Computed values

GaBAs2 [#156], V_As^{0} (next to 3 B and 1 Ga), 36-atom cell; HSE; calculated widest gap near the Fermi level: 0.241 eV; calculated gap between filled and empty levels: 0.000 eV
hexagonal YGaO3 [#185], As_Ga, 1 in 6; HSE; calculated widest gap near the Fermi level: 3.193 eV; calculated gap between filled and empty levels: 3.193 eV
digallium pentatelluride [#87], Si_Te (4-fold site), 1 in 20; r²SCAN; calculated widest gap near the Fermi level: 1.089 eV; calculated gap between filled and empty levels: 1.089 eV [experiment: Ga2Te5 (I4/m): smallest direct gap = 1.36 eV (film, optical absorption corrected for scattering)]
2H-carborundum; DSH; calculated widest gap near the Fermi level: 3.481 eV; calculated gap between filled and empty levels: 3.481 eV [experiment: band gap = 3.33 eV (optical)]
In2GaAl3As6 [#1]; GW (G₀W₀@r2SCAN); calculated widest gap near the Fermi level: 1.546 eV; calculated gap between filled and empty levels: 1.546 eV
Ca2MgSbBi [#36], Ca_Mg^{0}, 30-atom cell; HSE; calculated widest gap near the Fermi level: 0.847 eV; calculated gap between filled and empty levels: 0.847 eV
W2SeTe3, As substituting for Te (site 1 of 3) in a sheet, 1 in 18; HSE; calculated widest gap near the Fermi level: 1.374 eV; calculated gap between filled and empty levels: 0.000 eV
α-AgGaO2 [R-3m], Cr substituting for Ga, 25% Cr; HSE; calculated widest gap near the Fermi level: 2.121 eV; calculated gap between filled and empty levels: 2.121 eV; net spin moment of the cell: 3 μB [experiment: undoped AgGaO2 (α, delafossite, R-3m): band gap = 2.38 eV]
Ba4N2FBr [#166], S_N, 1 in 8; vdW-DF2; calculated widest gap near the Fermi level: 0.775 eV; calculated gap between filled and empty levels: 0.000 eV
Na2SVO4F3 [#2], Vac_Na^{0} (next to 2 F and 5 O), 44-atom cell; HISS (remark: doubtful); calculated widest gap near the Fermi level: 1.110 eV
MgY2S4 [Cmc21], neutral F interstitial, 42-atom cell; HSE; calculated widest gap near the Fermi level: 2.213 eV; calculated gap between filled and empty levels: 0.000 eV [experiment: undoped MgY2S4 (phase not stated): band gap = 2.38 eV (monoclinic)]
CaIrO3-type magnesium metasilicate; LDA; calculated widest gap near the Fermi level: 5.042 eV; calculated gap between filled and empty levels: 5.042 eV [experiment: MgSiO3 (enstatite, Pbca): band gap = 8.8 eV (300 K, normal-incidence specular reflectance)]